Within SCAN, sodium iodide (Fm-3m) is found to have a volume of 33.1 Å³/atom. In the lab, NaI (Fm-3m) shows a volume of 33.90 Å³/atom (diffraction).
Within GGA-PBEsol, barium monosilicide (Cmcm) (at 1 GPa) is found to have a volume of 29.6 Å³/atom. Measurements on BaSi (Cmcm) at ambient pressure find a volume of 30.97 Å³/atom (diffraction).
Within r²SCAN, InAl3P2As2 (Pmm2) (+1.6% [100] uniaxial strain) is found to have a volume of 23.0 Å³/atom.
Within PBE+D3(BJ), CaCu2P2 (I4/mmm) is found to have a volume of 15.2 Å³/atom.
Within GGA-PBEsol, Cr3Ge (Pm-3m) is found to have a volume of 11.8 Å³/atom.
Cu4Al3 (C2/m) (-2% biaxial strain in the (001) plane) was studied in PET-OMat-S (machine-learned potential), where its volume equals 13.0 Å³/atom.
beta-Sn (I41/amd) was studied in GGA-PBEsol, where its volume equals 26.9 Å³/atom. In the lab, it shows a volume of 27.05 Å³/atom (diffraction).
GeSi3O8 (P3) was studied in LDA, where its volume equals 16.0 Å³/atom.
PbGe2SnTe5 (P3m1) was studied in rev-vdW-DF2, where its volume equals 30.2 Å³/atom.
HgMg7Te8 (Pm) was studied in GGA-PBEsol, where its volume equals 33.5 Å³/atom.
Hg2Cd3S2Se3 (R3m) was studied in AM05, where its volume equals 27.9 Å³/atom.
Ba2SrPBi (P4/mmm) was studied in LDA, where its volume equals 36.4 Å³/atom.
Within GGA-PBE, L12 Fe3Ga is found to have a volume of 12.2 Å³/atom. As measured, it has a volume of 12.45 Å³/atom (diffraction).
Within GFN1-xTB (tight binding), TaSi3C2Ge2 (P3m1) is found to have a volume of 15.3 Å³/atom.
WZ indium phosphide was studied in r2SCAN+D4, where its volume equals 25.5 Å³/atom. In experiments on InP (F-43m), the volume is 25.27 Å³/atom (diffraction).
palladium was studied in GGA-PBEsol, where its volume equals 14.5 Å³/atom. In experiments on it, the volume is 14.75 Å³/atom (diffraction).
Ni3Cu3Sn2 (Pm) ((001)-plane biaxial strain: -3%) was studied in GGA-PBE, where its volume equals 13.4 Å³/atom.
Within PET-OMat-S (machine-learned potential), ScTaH2 (Pmmm) (-1.5% biaxial strain in the (001) plane) is found to have a volume of 11.3 Å³/atom.
Within LDA, ZrTiS2Se2 (P3m1) ((0001)-plane biaxial strain: -3%) is found to have a volume of 19.8 Å³/atom.
Within PET-OMAD-S (machine-learned potential), Ga3AsSb2 (P3m1) is found to have a volume of 26.6 Å³/atom.
LuIn3 (Pm-3m) was studied in vdW-DF-cx, where its volume equals 23.5 Å³/atom. Experiment gives it a volume of 23.59 Å³/atom (diffraction).
gamma-tellurium dioxide ((100)-plane biaxial strain: -1%) was studied in SevenNet-l3i5 (machine-learned potential), where its volume equals 16.4 Å³/atom. Experimentally, unstrained TeO2 (P212121) has a volume of 15.23 Å³/atom (diffraction).
Within MACE-MPA-0 (machine-learned potential), Hf2CN (P4/mmm) is found to have a volume of 11.9 Å³/atom.
MgCdC12 (P6/mmm) was studied in GGA-PBEsol, where its volume equals 11.9 Å³/atom.
Pb2SeTe (P4/mmm) (P2/m order with 67% unlike pairs) was studied in GGA-PBE, where its volume equals 32.7 Å³/atom.
orthorhombic Ti3Sn (-1% [010] uniaxial strain) was studied in LDA, where its volume equals 16.9 Å³/atom.
selenium disulfide (C2) (at 2 GPa) was studied in PET-MAD-S 1.6+D3(BJ) (machine-learned potential), where its volume equals 22.7 Å³/atom.
Within LAK, Zr2GeSiS2 (P-4m2) ((001)-plane biaxial strain: -1.6%) is found to have a volume of 17.6 Å³/atom.
Ba2MnFeO6 (P4/mmm) (-1.6% [100] uniaxial strain) was studied in GGA-PBEsol, where its volume equals 11.8 Å³/atom.
Within GGA-PBEsol, Pt2NiAg2Cu7 (Pmmm) (at 12 GPa) is found to have a volume of 12.1 Å³/atom.
BaSrZr2O6 (P4/mmm) was studied in SevenNet-0 (machine-learned potential), where its volume equals 15.1 Å³/atom.
Within PET-OMat-S (machine-learned potential), Lu3Sc5S (P-62m) is found to have a volume of 24.1 Å³/atom.